DFT results

β-manganese(IV) oxide (P42/mnm) | MS2 | maximum local spin moment 2.576 μ_B [measured: ordered moment 2.34 μB (for Mn)]
Ta3Mn2Pd (P4/mmm) | MACE-MPA-0 (machine-learned potential) | second-order elastic constant C44 68.22 GPa | Poisson's ratio (Hill) 0.342 | polycrystalline longitudinal sound velocity 4.691 km s⁻¹ | polycrystalline transverse sound velocity 2.298 km s⁻¹ | Debye temperature from elastic constants 310.1 K
WOF4 (tungsten oxide tetrafluoride) (C2/c) | HISS | calculated direct gap Eg,dir 7.106 eV
MnAl (Pm-3m), +0.75% uniaxial strain along [111] | TM | density of states N(E) averaged over approximately EF ± 0.2 eV 0.976 states/eV per atom | mean Fermi speed 2.762 10⁵ m/s | spin polarisation near the Fermi level -82.30 % | maximum local spin moment 1.904 μ_B | strain energy per atom 0.130 meV atom⁻¹ | uniaxial tensile stress (negative in compression) 2.214 GPa [measured: unstrained MnAl (τ, P4/mmm): ordered moment 1.94 μB (for Mn)]
HfGeO4 (hafnium germanate) (Cmmm) | DFT-r2SCAN | E_onset (α = 10 μm⁻¹) 5.626 eV | R at 589 nm 12.58 % | refractive index at 589 nm 2.099 | imaginary part of the refractive index at 589 nm 0.000 | imaginary part of the refractive index at 193 nm 0.763
ordered Ga0.875Al0.125Te0.125Se0.875 (P3m1) | HSE06+D3 | calculated energy band gap 1.55 eV
Co2Au6Ni (Fmmm) | N12 | net spin moment 0.41 μB/atom
Sb4N6Se (Pnnm) | DFT-HSE06 | bulk elastic modulus 38 GPa
Cd3Ag2Zn2P4 (P-3m1) | DFT-PBEsol | volume per atom 18.7 Å³ per atom
InAl3BAs5 (Cm) | DFT-PBEsol | volume per atom 21.7 Å³ per atom
SrAg3 (Pnma) | MACE-MPA-0 (machine-learned potential) | relative energy vs. the R-3m polymorph -23.27 meV atom⁻¹
CCl2F3I (Cmce), uniaxial strain ∥ [001]: -1.2% | rev-vdW-DF2 | orientationally averaged effective hole mass (harmonic average) 1.427 m_0
LiSiNO (Pmmn) | MACE-MPA-0 (machine-learned potential) (remark: without LO-TO splitting) | maximum zone-center phonon frequency (no LO-TO splitting) 824 cm-1
In2Ge2O7 (Fd-3m), -1.5% biaxial strain in the (111) plane | DFT-r2SCAN | calculated energy band gap 2.17 eV [measured: unstrained In2Ge2O7 (C2/m): band gap 4.43 eV]
ordered NaLiMg0.5Zn0.5Te2 (Cm), uniaxial strain ∥ [010]: +2.4% | DFT-PBEsol | CBM effective mass 0.16 m_0
Sr2Au3Ag4 (Fmmm) | DFT-r2SCAN | longest Sr–X distance (X = first-shell neighbor) 3.801 Å
Zr2IrNi3 (R-3m) | PET-OMat-S (machine-learned potential) | second-order elastic constant C44 79.76 GPa | Poisson's ratio (Hill) 0.322 | polycrystalline longitudinal sound velocity 5.264 km s⁻¹ | polycrystalline transverse sound velocity 2.699 km s⁻¹ | Debye temperature from elastic constants 367.2 K
MnAu8Cu2 (C2/m) | DFT-r2SCAN | cell length a 14.33 Å | lattice parameter b 4.075 Å | unit cell dimension c 6.466 Å | ρ 16.27 g/cm^3 | mean NN distance 2.733 Å | conventional unit-cell parameter β 108.1 degrees
ZnIn2SnO6 (R3) | AM05 | CBM effective mass 0.17 m_0
AgRu (R-3m) | vdW-DF2 | density of states N(E) averaged over approximately EF ± 0.2 eV 1.659 states/eV per atom | mean Fermi speed 3.029 10⁵ m/s | relative energy vs. the P4/mmm polymorph -73.23 meV atom⁻¹
LiTlO (P63mc) | DFT-r2SCAN | calculated direct gap Eg,dir 1.814 eV
Pb2CdSnTe4 (R3m) | DFT-PBEsol | formation energy per atom -0.32 eV/atom
Hf4CrC2N3 (I4mm) | PBEsol+DMFT (remark: not the ground state) | highest long-lived on-site d-electron moment in the paramagnetic (PM) phase 2.244 μ_B | largest equal-time local magnetic moment of any d shell 2.730 μ_B
RhPt5 (Cmmm) | HSEsol | density of states N(E) averaged over approximately EF ± 0.2 eV 1.333 states/eV per atom | Voigt–Reuss–Hill shear modulus 37.80 GPa | VRH Young's modulus 108.9 GPa | Poisson's ratio (Hill) 0.440 | polycrystalline longitudinal sound velocity 4.156 km s⁻¹ | polycrystalline transverse sound velocity 1.356 km s⁻¹
Y5N (R-3m), -2.25% strain along the [1-100] axis, no transverse cell relaxation | DFT-r2SCAN | mean NN distance 2.942 Å | distance from yttrium to the closest atom in its first coordination shell 2.406 Å | longest Y–X distance (X = first-shell neighbor) 3.771 Å
InPSTe2 (Imm2) | DFT (LDA) (remark: doubtful) | density of states N(E) averaged over approximately EF ± 0.2 eV 0.367 states/eV per atom
Rh3Te4 (R-3m) | r²SCAN+rVV10 | density of states N(E) averaged over approximately EF ± 0.2 eV 0.703 states/eV per atom
Li2TeCl6 (P-31c) | vdW-DF3-opt1 | formation energy per atom -1.34 eV/atom
ordered Ga0.5Al0.5As0.25Sb0.75 (C2) | MACE-MPA-0 (machine-learned potential) | Debye temperature from elastic constants 262.1 K
Tl4WO5 (I4) | DFT-HSE06 | calculated energy band gap 2.66 eV
NiAs-type ZrTe (P63/mmc) | DFT-r2SCAN | volume per atom 24.1 Å³ per atom [measured: volume 22.75 Å³/atom (diffraction)]
Sr2Ca2Si3GeN4 (Pm) | DFT-PBEsol | formation energy per atom -0.80 eV/atom